DFT results

Within BEEF-vdW, orthorhombic GaLiS$_2$ is found to have a cell parameter a of 6.612 angstrom, a b of 7.910 angstrom and a c of 6.311 angstrom. Experimentally, it has a = 6.516, b = 7.864, c = 6.221 Å (powder X-ray diffraction, on the paper's own axes).
Tl2Te [C2/c] was studied in rVV10, where its cell parameter a equals 16.130 angstrom, its b equals 9.187 angstrom, its c equals 31.873 angstrom and its lattice angle β equals 101.02 deg.